Compound, Space group, System, lab value, Method, Remark, Result
Ba2AgCuTe2F2, P-4m2, -, -, LDA, -, directional harmonic mean hole mass ⟨1/mh*⟩⁻¹ 0.440 m0
Mn, R-3m, "(0001) in-plane biaxial strain of +2%, no out-of-plane cell relaxation", -, PBEsol, without LO-TO splitting, top zone-centre optical mode 280 cm^-1
ordered ZnS0.5Se0.5, R3m, -, -, HSE06, -, theoretical E_gap 2.64 eV
BGaP2, P3m1, "+2% strain along the [1-100] axis, no transverse cell relaxation", -, LDA, -, theoretical smallest direct gap 0.835 eV
barium strontium zinc oxide (BaSrZn2O4), Pmn21, -, -, r2SCAN, -, average distance from Ba to its 7 nearest neighbors 2.770 Å
Ga5AlP2As4, R3, +1.2% uniaxial strain along [1-100], -, DD-r2SCANH, -, theoretical smallest direct gap 1.663 eV
barium calcium zinc selenide (BaCaZnSe3), Cmcm, -, -, LDA, -, formation enthalpy -1.69 eV atom⁻¹
Mg6S5Te, Cm, -, -, r2SCAN, -, mean distance between the magnesium site and the 4 closest atoms 2.513 Å
gold boride (Au2B), P63/mmc, -, -, r2SCAN, -, "electronic density of states near the Fermi level (within about 0.2 eV) 0.326 states/eV per atom; direction-averaged Drude plasma frequency 6.786 eV; Drude plasma frequency for light polarized in the basal plane 6.185 eV; ħω_p,c 7.852 eV; orientation-averaged ρλ product 10.01 10⁻¹⁶ Ω m²; basal-plane ρλ 11.10 10⁻¹⁶ Ω m²"
yttrium indium sulfide (Y2In2S), R-3m, -, -, PET-MAD-S 1.6 (machine-learned potential), -, minimum optical phonon frequency ω_min at the Γ point (imaginary modes negative) 40.17 cm^-1
Ni-Cu-Zn compound Ni2CuZn5, I4/mmm, -, -, PBEsol, without LO-TO splitting, top zone-centre optical mode 264 cm^-1
Ag-Al compound Ag4Al3, Immm, -, -, PBEsol, -, V/N 16.1 Å³ per atom
Mg2ScPd2, C2/m, +1.6% uniaxial strain along [001], -, PBEsol, -, minimum optical phonon frequency ω_min at the Γ point (imaginary modes negative) 83.94 cm^-1
BaSr2Bi2, P-3m1, -, -, r2SCAN, doubtful: two programs disagree under PBEsol, theoretical E_gap 1.38 eV
Ba2CrO5STa, I4mm, -, -, r2SCAN, not the ground state, formation enthalpy -2.73 eV atom⁻¹
sodium zinc gallium oxide (NaZn2GaO4), I-42m, "(110) in-plane biaxial strain of +2%, no out-of-plane cell relaxation", -, HSE12, -, theoretical smallest direct gap 3.721 eV
AlGa2N2P, P3m1, -, -, SCAN, doubtful: it includes the strain energy of another functional's geometry, formation enthalpy -0.56 eV atom⁻¹
B2GeO6Zn, R-3, -, -, AFQMC, -, E_coh 5.627 eV atom⁻¹
cubic perovskite CaO3Sn, -, -, -, optB88-vdW, doubtful: the result may have an error that comes from the set-up or the analysis, minimum optical phonon frequency ω_min at the Γ point (imaginary modes negative) -95.13 cm^-1
NiAlSn, F-43m, -, -, RPA@r2SCAN, -, formation enthalpy -0.36 eV atom⁻¹
PbGe2SSeTe, I4mm, -, -, HSE06, -, theoretical E_gap 0.84 eV
sodium indium gallium iodide (NaIn2GaI4), P2/m, -, -, LDA, -, V/N 34.2 Å³ per atom
Ni-Ru compound NiRu2, P-3m1, -, -, r2SCAN+rVV10, -, basal-plane ρλ 3.905 10⁻¹⁶ Ω m²; ρ0λ along c 5.537 10⁻¹⁶ Ω m²
Ir-Ag-Cu-Ga compound IrAgCuGa, F-43m, -, -, r2SCAN, -, electronic density of states near the Fermi level (within about 0.2 eV) 0.349 states/eV per atom; average Fermi velocity 7.811 10⁵ m/s; direction-averaged Drude plasma frequency 6.802 eV; orientation-averaged ρλ product 9.320 10⁻¹⁶ Ω m²
scandium silver selenide (ScAgSe2), P2/m, -, -, PBEsol, -, directional harmonic mean hole mass ⟨1/mh*⟩⁻¹ 0.285 m0; Hill shear modulus 20.93 GPa; Young's modulus (Voigt–Reuss–Hill average) 56.11 GPa; ν (Hill average) 0.341; polycrystalline longitudinal sound velocity 3.914 km/s
BrS, Aea2, 2 GPa, BrS (Aea2) at ambient pressure: volume 30.02 Å³/atom (diffraction), r2SCAN+rVV10, -, V/N 25.2 Å³ per atom
magnesium zinc oxide (Mg5ZnO6), P-3m1, biaxially strained by +0.75% in the (0001) plane, -, HSE06, -, theoretical E_gap 5.29 eV
BaINSr, P-3m1, -, -, LDA, doubtful, directional harmonic mean hole mass ⟨1/mh*⟩⁻¹ 3.644 m0
indium gallium aluminum antimonide (InGaAl2Sb4), Cm, -, -, r2SCAN+D3(BJ), doubtful: it includes the strain energy of another functional's geometry, formation enthalpy -0.21 eV atom⁻¹
Li2InGaSe4, I-4, +2% uniaxial strain along [001], -, PBEsol, -, energy relative to the unstrained structure 0.740 meV atom⁻¹; uniaxial stress (tension positive) 0.504 GPa
indium gallium aluminum selenide (In2GaAlSe4), C2, biaxially strained by +4.5% in the (001) plane, -, HISS, -, theoretical E_gap 2.11 eV
barium calcium beryllium antimonide (BaCaBeSb2), Cmc21, biaxially strained by +1.6% in the (100) plane, -, PBEsol, -, V/N 29.5 Å³ per atom